Within r²SCAN+D3(BJ), C5H4N2O2 (space group P21/m) (at 2 GPa) is found to have a lattice constant a of 5.743 Å, a lattice constant b of 5.697 Å, a lattice constant c of 7.361 Å, a density of 1.832 g/cm³, a mean distance to the nearest neighbour of 1.155 Å and a shortest distance from C to its first shell of neighbours of 1.075 Å. When C5H4N2O2 (P21/m) is measured, a = 6.008, b = 6.352, c = 7.483 Å (single crystal, 293 K, single-crystal X-ray diffraction, on the paper's own axes).

Within LDA, AlB2N3 (space group Cm) (at 1.5 GPa) (remark: doubtful) is found to have a hole mass (harmonic mean over directions) of 1.062 m_e.